Computed values

Within DFT-r2SCAN, TaMo2W3Al2 (C2) ((001) plane strained biaxially by -1%) is found to have a calculated band gap of 0.00 eV.
U3O8 (Cmcm) was studied in rVV10+U, where its volume equals 16.1 Å3/atom. Experiment gives U3O8 (Cmcm) a volume of 15.27 Å³/atom (diffraction).
Ca2YSbO6 (Fm-3m) was studied in evGW0@r²SCAN, where its calculated minimum vertical band gap equals 5.331 eV and its median of the energy distribution of optical transitions equals 10.61 eV.
Within DFT-PBEsol, Ni7Mg (Fm-3m) is found to have a K_0 of 190 GPa.
Within PET-OMat-S (machine-learned potential), TaPt6Sn (P4/mmm) ((001) plane strained biaxially by -3%) is found to have a volume of 16.0 Å3/atom.
Ga5NPAs3 (P1) (P1 configuration, 45% heteroatomic pairs) was studied in GFN1-xTB (tight binding), where its volume equals 21.0 Å3/atom.
Within r²SCAN+rVV10, TlCrO2Cl2 (Pmm2) (opposite spins on successive (100) layers) is found to have a calculated band gap of 1.40 eV.
Within v2-sregTM, LaZnGa3 (I-4m2) (+5.4% shear strain between [100] and [001]) is found to have a calculated band gap of 0.00 eV.
Within DFT-PBEsol, YGa3Al2N6 (C222) is found to have an ε_s of 10.8.
Within DFT-r2SCAN, LaAuZn2Si (Imm2) (-2.4% [100] uniaxial strain) is found to have an a of 4.163 Å, a cell length b of 4.292 Å, a unit cell dimension c of 10.72 Å, a ρ of 8.574 g/cm³, a mean nearest-neighbour (NN) spacing of 2.637 Å and a shortest center-to-vertex distance in the Au coordination polyhedron of 2.544 Å.
Cs2PbZn2S4 (C2/m) was studied in revPBE0, where its calculated band gap equals 3.10 eV.
Within r²SCAN-L, Pt4Au3 (R3) is found to have a density of states within about 0.2 eV of the Fermi energy of 0.880 states/eV per atom.